Simulation summary

Hf6NO (P-31c, trigonal); MVS; DOS near EF (about ±0.4 eV): 0.417 states/eV per atom
intermetallic Ti5V7 (P-3m1, trigonal); MEAM (force field); V/N: 15.5 Å^3/atom
SiS2 (Pna21, orthorhombic), (010) slab, 11.6 Å film; r2SCAN; VBM depth below vacuum: 6.95 eV
scandium zirconium carbide Sc2Zr3C4 (C2/m, monoclinic), (001) slab, 14.1 Å film; vdW-DF3-opt2; vacuum work function: 2.82 eV
AgInSn2 (P4/mmm); HSE06; DOS near EF (about ±0.4 eV): 0.362 states/eV per atom
potassium zinc telluride K2ZnTe2 (C2/c, monoclinic), neutral vacancy on the Te sublattice (V_{Te}), 30-atom cell; HSE06; computed largest spacing between adjacent energy levels near the Fermi level: 2.084 eV; computed E_LUMO − E_HOMO: 2.084 eV [experiment: undoped K2ZnTe2 (Ibam): band gap 3.0 eV (powder, optical)]
Na5Cl4Br (C2/m), (110) surface, 11.4 Å film; HISS; E_vac − E_CBM: 1.64 eV
Cs3AgF4 (Immm), (100) surface, 10.1 Å film; HISS; computed direct gap Eg,dir: 3.770 eV